Simulation summary

compound, space group, case, functional, remark, result, experimental value
Al2 Cd1 O6 Sn1, "R3, #146", "neutral vacant Sn site, supercell size: 40 atoms", GGA-PBEsol, -, net spin magnetic moment per cell 4 μB; highest spin moment of any atom 0.435 μB, -
Sc5Ga3, C2/m, "Lu substituting for Sc (site 3 of 4), 1 in 20", GGA-PBEsol, -, DOS within ~0.4 eV of E_F 0.970 states/eV per atom, -
Y3PdZn3Si2, P-62m, "(10-10) surface, 5.9 Å film", GGA-PBEsol, -, surface energy γ 1.6 J m-2, -
As1 Sc4 Te3, "I4/mmm, #139", "(1 0 0) facet, t_film = 14.2 Å", vdW-DF3-opt2, -, work function Φ 3.6 eV, -
Heusler Zr2TiAl, -, "(1 1 0) facet, t_film = 4.8 Å", r²SCAN+SOC, -, net magnetic moment μ 1.0 μB/atom, -
Hg3STe2, Cmc21, "(010) surface, 3.8 Å film", TASK, -, computed minimum direct band gap 1.479 eV, -
Al2 Ga9 In13 Se24, "P31m, #157", middle pair, HSE06+D3(BJ), -, computed max. energy gap near E_F 1.324 eV; computed HOMO-LUMO gap 1.324 eV, -
CoNi2Si6, C2/m, -, LDA, -, computed bandgap 0.0 eV, -
Na2 Pb2 S3, "P-1, #2", "Sb substitutional on Pb, substituted fraction x = 1/10", GGA-PBEsol, -, energy of substitution 1.2 eV, -
HfZr3SeTe7, Pm, -, r²SCAN+D3(BJ), -, DOS within ~0.4 eV of E_F 0.203 states/eV per atom, -
Fe1 Ni5 W2, "I4/mmm, #139", -, TM, -, computed bandgap 0.0 eV, -
HfPt4S2Se8, P-3m1, "neutral S vacancy, 45-atom cell, from the pure elements", HSE06+D3(BJ), doubtful: it includes the strain energy of another functional's geometry, defect formation energy 2.6 eV, -
C1 Ga4 N3 Zr8, "P-3m1, #164", "neutral vacant Zr site (site 3 of 4), 48 atoms per supercell, pure elements as reference", PET-OMat-S (machine-learned potential), -, defect formation energy 3.1 eV, -
ScAl2Si, I-4m2, -, HSE06, -, DOS within ~0.2 eV of E_F 0.276 states/eV per atom; mean Fermi speed 7.725 10⁵ m/s, -
Ga1 In1 La1 Y1, -, "thin film exposing the (110) face, approximately 8 Å thick, with Sn on the outermost In sites", HSE06, -, computed bandgap 0.0 eV, -
Cu3 P1 S1 Se3, "Cm, #8", "Te substitutional on Se (site 1 of 2), substituted fraction x = 1/12", TM, doubtful: it includes the strain energy of another functional's geometry, energy of substitution 0.4 eV, -
Mo3 N2 W1, "P-4m2, #115", -, SCAN+rVV10, -, DOS within ~0.4 eV of E_F 0.604 states/eV per atom, -
As2 In5 Sb3, "Imm2, #44", "(0 1 0) facet, t_film = 11.2 Å", HSE06, doubtful: it includes the strain energy of another functional's geometry, surface energy γ 0.4 J m-2, -
C3 Si1 Ta3 Ti1, "Cm, #8", "(0 1 0) facet, t_film = 4.6 Å", GGA-PBEsol, -, computed bandgap 0.0 eV, -
O1 Y3, "P6322, #182", "neutral N interstitial, supercell size: 24 atoms", r²SCAN, -, DOS within ~0.4 eV of E_F 1.056 states/eV per atom, -
Ag1 Ba1 Sb1 Se3, "P21/m, #11", -, GGA-PBEsol, -, computed minimum direct band gap 0.735 eV, -
C5 Hf4 V1, "R-3m, #166", "neutral vacant C site (site 2 of 3), 30 atoms per supercell, pure elements as reference", HSE06, doubtful: it includes the strain energy of another functional's geometry, defect formation energy -0.6 eV, -
Ca2 In1 Pd1, "P4/mmm, #123", -, vdW-DF3-opt2, -, DOS within ~0.4 eV of E_F 0.544 states/eV per atom, -
Hf2PtGe2, C2/m, -, SevenNet-0 (machine-learned potential), -, E_f -0.8 eV atom⁻¹, -
Pt1 Te4 Ti1, "P-3m1, #164", "As substitutional on Te (next to 3 Ti), substituted fraction x = 1/16", BEEF-vdW, doubtful, DOS within ~0.4 eV of E_F 0.420 states/eV per atom, -
Br6 Cd1 V2, -, "neutral vacant Br site (next to 1 Cd and 2 V) in a sheet, supercell size: 27 atoms", LDA, not the ground state, computed max. energy gap near E_F 0.662 eV; computed HOMO-LUMO gap 0.000 eV, -
Ag1 Ca1 P1, "P-62m, #189", -, r²SCAN, -, atomic volume 20 Å³/atom, volume 19.93 Å³/atom (diffraction)
Ga2 In3 Sb5, "Cm, #8", "neutral O interstitial, 30 atoms per supercell, pure elements as reference", r²SCAN, -, defect formation energy -1.5 eV, -
C2 N2 Ti3 V1, "P4/mmm, #123", "W substitutional on vanadium, substituted fraction x = 1/4", GGA-PBEsol, -, energy of substitution 1.0 eV, -
indium disilicate (In2Si2O7), "C2/m, #12", -, HSE06, -, computed max. energy gap near E_F 4.743 eV; computed HOMO-LUMO gap 4.743 eV, -
Sn3GeSi6, Cm, "Ga substituting for Sn (site 1 of 3), 1 in 9", HSE06, doubtful: it includes the strain energy of another functional's geometry, energy of substitution 0.1 eV, -
Cu2 Fe1 O9 Sr3, "P-3, #147", "neutral vacant Sr site (site 1 of 2), supercell size: 45 atoms", r²SCAN, -, DOS within ~0.4 eV of E_F 0.498 states/eV per atom; degree of spin polarisation around E_F -47.71 %; net spin magnetic moment per cell 14.21 μB; highest spin moment of any atom 2.510 μB, -